Calculated properties

compound, space group, system, theory, result, experiment
K2SrMgBi2, "P-4m2, no. 115", -, MS-B86bl, calculated smallest direct gap 0.642 eV, -
Mg2Cd2Se3Te, "Pm, no. 6", -, HISS, calculated smallest direct gap 2.290 eV, -
Cd2InAl3O8, R-3m, on the lattice of Zn2InAl3O8, HSE06, calculated smallest direct gap 4.344 eV, -
ordered Sn0.25Si0.75, "Pmmn, no. 59", -, LDA (VWN)+SOC, calculated smallest direct gap 0.307 eV, -
C54 RuAl2, -, "+1.5% [010] uniaxial strain, lateral dimensions fixed", HSE06, "calculated smallest direct gap 1.712 eV; energy relative to the unstrained cell 3.203 meV/atom; uniaxial stress, positive in tension 4.918 GPa", -
Sn2ClF5, "I4mm, no. 107", using the Pb2ClF5 cell parameters, HSE06, calculated smallest direct gap 4.922 eV, -
Cu2Al2SO3, "Cm, no. 8", -, optPBE-vdW, calculated smallest direct gap 0.410 eV, -
LiNbO3-type zinc metastannate, "R3c, no. 161", "+2.25% [0001] uniaxial strain, lateral dimensions fixed", DD-r²SCANH, calculated smallest direct gap 3.881 eV, unstrained ZnSnO3 (R3c): band gap 3.4 eV
AlHI, "Immm, no. 71", using the InHI cell parameters, GW (G₀W₀@r²SCAN), calculated smallest direct gap 2.597 eV, -
Zn4SSeTe2, "Cm, no. 8", +3% [010] uniaxial strain, LDA, calculated smallest direct gap 0.245 eV, -
Ga2Sc3N5, R3m, -, HSE06, calculated smallest direct gap 3.343 eV, -
SrCaZrPbO6, "R3, no. 146", +1.6% [1-100] uniaxial strain, HSEsol+SOC, calculated smallest direct gap 3.974 eV, -
HfZrSe2Te2, "Cm, no. 8", "(100)-plane biaxial strain: +3%, cell clamped out of plane", HSE06+D3(BJ), "calculated smallest direct gap 0.378 eV; energy relative to the unstrained cell 15.78 meV/atom; mean in-plane stress, positive in tension 3.270 GPa", -
Ca2AuP, "R3m, no. 160", using the Ba2AuP cell parameters, HSE06, calculated smallest direct gap 1.878 eV, -
LaInCN2O2, "P3m1, no. 156", -, PBE0, calculated smallest direct gap 4.521 eV, -
ScIn2N3, "P-3m1, no. 164", "biaxial ε∥ = -1.5%, (0001) plane", HSE06, calculated smallest direct gap 2.295 eV, -
ordered Sn0.375Si0.625, "R3m, no. 160", pressurized to 2 GPa, HSE06, calculated smallest direct gap 0.638 eV, -
Mg2CdO3, "P-3m1, no. 164", "biaxial ε∥ = +1.6%, (10-10) plane", vdW-DF-cx, calculated smallest direct gap 2.035 eV, -
Zn3STe2, "Cmc21, no. 36", -, PBEsol+D3(BJ), calculated smallest direct gap 1.387 eV, -
3R-copper indium oxide, -, "+1% [0001] uniaxial strain, lateral dimensions fixed", optB86b-vdW, calculated smallest direct gap 0.694 eV, -
CsRbLi4BiSb, Pmm2, at 4 GPa, evGW@r²SCAN, calculated smallest direct gap 2.048 eV, -
Al3NP2, "P3m1, no. 156", "biaxial ε∥ = -3%, (0001) plane", B3PW91, calculated smallest direct gap 1.093 eV, -
strontium carbonate (SrCO3), "R3m, no. 160", "+1.5% [0001] uniaxial strain, lateral dimensions fixed", HSE06, "calculated smallest direct gap 6.398 eV; energy relative to the unstrained cell 0.208 meV/atom; uniaxial stress, positive in tension 0.808 GPa", -
Ba2Cu2Cd2S5, C2/m, -, DD-RSH-CAM+SOC, calculated smallest direct gap 2.715 eV, band gap 2.21 eV (UV-vis diffuse reflectance)
ZB gallium(III) arsenide, -, +1.2% [111] uniaxial strain, MS2, calculated smallest direct gap 0.748 eV, "unstrained GaAs (F-43m): band gap 1.42 eV (300 K, bulk)"
RbLaAu2Br6, "R3, no. 146", -, evGW@r²SCAN, calculated smallest direct gap 1.752 eV, -
Sr5MgO6, "C2/m, no. 12", "(100)-plane biaxial strain: +3%, cell clamped out of plane", r²SCAN+D3(BJ)-ATM, calculated smallest direct gap 3.872 eV, -
ordered Cs0.4Na0.6H, "C2/m, no. 12", -, HSE06, calculated smallest direct gap 3.937 eV; shear modulus (Hill average) 8.41 GPa; Young's modulus (Hill average) 21.08 GPa; Poisson's ratio (Hill average) 0.253; longitudinal speed of sound in a polycrystal 3.062 km/s; transverse speed of sound in a polycrystal 1.760 km/s, -
germanium ditelluride (GeTe2), "P41212, no. 92", -, HSE06, calculated smallest direct gap 1.670 eV, -
Na2HgO2, "I4/mmm, no. 139", -, B3LYP, calculated smallest direct gap 3.469 eV, -
Bi4O7, "P-1, no. 2", "biaxial ε∥ = +2%, (001) plane", HSE06, calculated smallest direct gap 2.414 eV, unstrained Bi4O7 (P-1): band gap 1.89 eV (optical gap quoted from earlier work)
gallium(II) sulfide (GaS), "R-3m, no. 166", applied [11-20]–[0001] shear of +1.5%, HSE06+D3, calculated smallest direct gap 2.682 eV; energy relative to the unstrained cell 0.104 meV/atom; shear stress 0.088 GPa, "GaS (3-layer polytype, R-3m): band gap 2.55 eV (film, room-temperature photoluminescence)"